Crystal, Space group, Case, Theory, Remark, Result, experiment
Cs3MgICl4, I4/mcm, -, DD-RSH-CAM with spin-orbit coupling, -, computed Eg^dir − Eg (DD-RSH-CAM) 0.00 eV, -
Au₄TiTe₄, "P4̄3m, No. 215", -, HSE06, -, computed Eg 1.1 eV, -
NaBa₂Pt, "P3m1, No. 156", -, r2SCAN+rVV10, -, mass per unit volume 4.36 g cm⁻³; cohesive energy Ec 3.36 eV/atom; electronic density of states at the Fermi level N(EF) 0.587 per eV per atom, -
Mo³⁺ in Cs₂NaInBr₆, -, -, "embedded-cluster CASCI(3,5) on r2SCAN orbitals", -, ²E excitation energy 1.226 eV; vertical ⁴A_2 → ⁴T_2 transition energy 2.331 eV; Stokes shift (4T2) 0.513 eV; emitted photon energy 1.226 eV, -
mercuric molybdate, "C2/c, No. 15", -, HSE06, -, computed Eg 3.5 eV, -
(202̄1)-oriented La₃CuTiS₇ surface, "P6₃, No. 173", -, r2SCAN, -, surface energy γ 0.7 J/m², -
Sr₂CoFeO₆, "I4/mmm, No. 139", -, r2SCAN+U, -, maximum magnetic moment on an individual atom 3.29 Bohr magnetons; net magnetization 0.72 T; absolute spin polarisation at the Fermi level 65 %, "SrFe0.5Co0.5O3 (alloy, Pm-3m): saturation moment per atom 0.604 μB"
LiMgI3, P-31m, (0001) surface, r2SCAN+rVV10, -, ionisation potential from a semi-local functional 5.51 eV; E_vac − E_CBM (semilocal DFT) 1.65 eV, -
niobium dioxide bromide, "Ama2, No. 40", -, r2SCAN+rVV10, -, computed Eg 1.9 eV, -
(101̄2)-oriented LaNiP surface, "P6₃/mmc, No. 194", -, RPBE, -, "non-dissociative N₂ adsorption energy with the RPBE functional -0.61 eV; E_ads(dissociated N₂, adjacent fragments, RPBE) -0.14 eV", -
DyAl₂Si₂, "P3̄m1, No. 164", -, r2SCAN, 4f moments left out, total magnetic moment per atom 0.0 μB/atom, -
K2SrBr3Cl, Pnnm, -, r2SCAN, -, total magnetic moment per atom 0.0 μB/atom, -
tritantalum pentanitride, "C2/m, No. 12", -, r2SCAN, -, volume per atom 13 Å³ per atom, Ta3N5 (Cmcm): volume 12.82 Å³/atom (diffraction)
YZr₃N₅, "Cm, No. 8", -, r2SCAN, -, total magnetic moment per atom 0.0 μB/atom, -
Au₃P₂, "R3̄m, No. 166", -, r2SCAN, -, formation energy -0.1 eV/atom, -
V2Si2O9, Cm, -, r2SCAN, -, formation energy -2.7 eV/atom, -
palladium (111) held at 200 °C, -, -, RPBE adsorption energies and vibrations in a desorption rate by detailed balance, -, desorption temperature (Td) 498 K, -
LaTeCl, P4/nmm, -, HSE06, -, computed Eg 1.2 eV, -
NdNi₂As₂, "I4/mmm, No. 139", -, r2SCAN, -, elongation of the equilibrium morphology 1; flatness of the equilibrium crystal habit 1.65; proportion of the equilibrium particle surface occupied by the dominant facet type 90 %; Wulff-averaged surface energy 0.75 J/m²; formation energy of a 5 nm nanoparticle -0.753 eV/atom; sphericity of the equilibrium crystal shape 0.83, -
Li₃SbSe₄, "P4̄3m, No. 215", -, "derived from HSE06, and from the study of doping limits (r2SCAN+rVV10, against HSE06's band edges)", -, energy span from the hole-doping limit to the electron-doping limit 1.70 eV, -
Ga-doped Ge (10^20 cm⁻³) grown at 900 °C, -, -, "HSE (25% exact exchange in Si, 33% in Ge) defect energies with mass action", "in holes, at the solubility limit", base-10 logarithm of the doping limit per cm³ 20.72, -
Pt₂GaSn₂, "P6₃/mmc, No. 194", -, r2SCAN, -, mass per unit volume 11.34 g cm⁻³; energy above the lowest-energy combination of other phases 88 meV atom⁻¹; cohesive energy Ec 4.62 eV/atom; electronic density of states at the Fermi level N(EF) 0.31 per eV per atom, -
CsInO₂, "P6₃/mmc, No. 194", -, r2SCAN, -, electronic contribution to the dielectric constant from r2SCAN 4.24, -
C15 LaRu2, Fd-3m, -, PBE, -, volume per atom 19 Å³ per atom, volume 19.49 Å³/atom (diffraction)
indium trichloride, "R3̄c, No. 167", -, r2SCAN+rVV10, -, total magnetic moment per atom 0.0 μB/atom, -
calcite-type nitrate of soda, -, -, HSE06, -, computed Eg 5.2 eV, -
MnAl₆, "Cmcm, No. 63", spin polarization neglected, r2SCAN, -, mass per unit volume 3.44 g cm⁻³; cohesive energy Ec 3.65 eV/atom; electronic density of states at the Fermi level N(EF) 0.264 per eV per atom, MnAl6 (Cmcm): density 3.307 g/cm³ (X-ray)
(001)-oriented LaIr₂Si₂ surface, "P4/nmm, No. 129", -, "learned potential, on a structure that it relaxed and DFT didn't", -, "E_ads(C) (MLIP relaxation and energy) 2.42 eV; E_ads(CH₃) from MLIP relaxation -0.28 eV; ΔE_C* − ΔE_CH₃* (ML potential, structure optimized with the same potential) 2.69 eV", -
"Ru: the Ru(0001) surface with 2 O and 1 H added, structure 1f3bbc", -, -, PBEsol, -, ΔE vs. initial structure -0.38 eV, -
CuBe2O2F, P63/mmc, -, r2SCAN, -, computed Eg 2.5 eV, -
1T-TiTe2, P-3m1, -, rev-vdW-DF2, -, formation energy -0.7 eV/atom, formation enthalpy -50.9 kcal/mol
"beryllium-doped GaP containing 20 mol% GaAs, with a dopant concentration of 10^18.95 cm⁻³, grown at 1000 °C and anion share 0.45", -, -, r2SCAN, "in holes, at the solubility limit", base-10 logarithm of the doping limit per cm³ 20.39, -